Simulation summary

- InPd (P6_3/mmc, No. 194): HSE03 DOS near EF (about ±0.2 eV) 0.319 states/eV per atom, mean Fermi speed 9.804 10⁵ m/s
- Mg6GeO8 (Fm-3m, No. 225), biaxial ε∥ = -4.5%, (001) plane: HSE06+BSE refractive index at λ = 589 nm from the Bethe–Salpeter equation 1.806
- BaCuGaSn2 (I4mm): PET-OMat-S (machine-learned potential) (remark: without LO-TO splitting) highest phonon wavenumber at q = 0 (without LO–TO splitting) 172 1/cm
- Mg3SSeTe (Imm2, No. 44): HSE calculated Eg 2.79 eV
- Ag3Zn (I4/mmm, No. 139): HSE ΔHf -0.03 eV per atom
- Li2WOF5 (Cm): GGA-PBEsol (remark: without LO-TO splitting) highest phonon wavenumber at q = 0 (without LO–TO splitting) 952 1/cm
- Ca3SiO (Imma), +2% biaxial strain in the (001) plane: r²SCAN ΔE vs. the undeformed cell 7.397 meV per atom, average in-plane stress (tensile positive) 2.763 GPa
- HfTi3CN3 (Pm-3m, No. 221): BEEF-vdW DOS near EF (about ±0.2 eV) 0.371 states/eV per atom
- SrSnSSe (P4/mmm, No. 123): HSE calculated Eg 0.39 eV
- anti-CdCl2-type diyttrium carbide: GGA-PBEsol (remark: without LO-TO splitting) highest phonon wavenumber at q = 0 (without LO–TO splitting) 396 1/cm
- CoAsS4 (C2/m, No. 12): rVV10 lowest zone-center optical phonon frequency (negative if imaginary) 133.8 1/cm
- Al6Pb5 (R-3c, No. 167): r²SCAN+rVV10 calculated Eg 0.00 eV
- Ta3NbV4Al4 (Pmm2): BEEF-vdW DOS near EF (about ±0.4 eV) 0.872 states/eV per atom, formation energy referenced to the Imma phases of TaVAl and NbVAl 0.761 meV per atom
- Zn3PdAg (C2/c, No. 15), under 2.5 GPa pressure: GGA-PBEsol (remark: without LO-TO splitting) highest phonon wavenumber at q = 0 (without LO–TO splitting) 223 1/cm
- B2 MgLa (Pm-3m): AM05 volume per atom 30.0 Å^3/atom [lab value: volume = 31.17 Å³/atom (diffraction)]
- ZnCd3Se4 (P-43m): SCAN+rVV10 (remark: doubtful: it includes the strain energy of another functional's geometry) ΔHf -0.68 eV per atom
- Ni2AuCd (P4/mmm, No. 123), uniaxial [100] strain of +1%, laterally clamped: HSE (remark: without LO-TO splitting) highest phonon wavenumber at q = 0 (without LO–TO splitting) 213 1/cm
- InGa4P2Sb3 (R3m), at 2 GPa: r²SCAN+SOC DOS near EF (about ±0.2 eV) 0.016 states/eV per atom
- TiSnPtS6 (R3, No. 146), biaxial ε∥ = -1.2%, (0001) plane: r²SCAN+D3(BJ) lowest zone-center optical phonon frequency (negative if imaginary) -62.44 1/cm
- Cu7Ag (Fm-3m): r²SCAN lowest zone-center optical phonon frequency (negative if imaginary) 91.27 1/cm
- ordered Sr0.5Ca0.5O (P4/mmm, No. 123): HSE calculated lowest direct bandgap 4.893 eV
- TiS3 (titanium trisulfide) (Cmcm, No. 63), biaxial ε∥ = +0.75%, (010) plane: rVV10 volume per atom 19.5 Å^3/atom [lab value: unstrained TiS3 (P21/m): volume = 18.12 Å³/atom (293 K, diffraction)]
- LaFeGe3 (I4mm, No. 107), biaxial ε∥ = -0.75%, (001) plane: r²SCAN (remark: without LO-TO splitting) highest phonon wavenumber at q = 0 (without LO–TO splitting) 307 1/cm
- LiAlS2 (lithium aluminum disulfide) (I-42d, No. 122): PET-OMat-S+D3(BJ) (machine-learned potential) ΔHf -1.39 eV per atom
- SiSe2 (silicon diselenide) (Cc, No. 9): PET-OMAD-S (machine-learned potential) volume per atom 26.8 Å^3/atom [lab value: SiSe2 (Ibam): volume = 28.25 Å³/atom (diffraction)]
- IrCu2Zn (I4/mmm, No. 139), cell parameters taken from IrRh2Zn: GGA-PBEsol resistivity ρ at 300 K 14.9 μΩ cm
- BaPt2Zn4 (I4/mmm, No. 139): HSE lowest zone-center optical phonon frequency (negative if imaginary) 62.27 1/cm
- ZnIn2SnO6 (R3): GGA-PBEsol hole effective mass (harmonic mean over directions) 1.940 mₑ, Voigt–Reuss–Hill shear modulus 57.44 GPa, VRH Young's modulus 153.8 GPa, elastic stiffness coefficient c11 277.4 GPa, elastic stiffness coefficient c12 146.7 GPa
- BaAuSn2Ge (I4mm): HISS volume per atom 26.1 Å^3/atom
- PbBr3 (C2/m, No. 12): evGW0@PBEsol calculated Eg 3.46 eV
- Au2PdSn (R3m, No. 160), cell parameters taken from Au2CuSn: TM DOS near EF (about ±0.2 eV) 0.388 states/eV per atom, mean Fermi speed 8.559 10⁵ m/s
- GaAlB2N4 (Pm, No. 6): evGW@r²SCAN calculated lowest direct bandgap 6.221 eV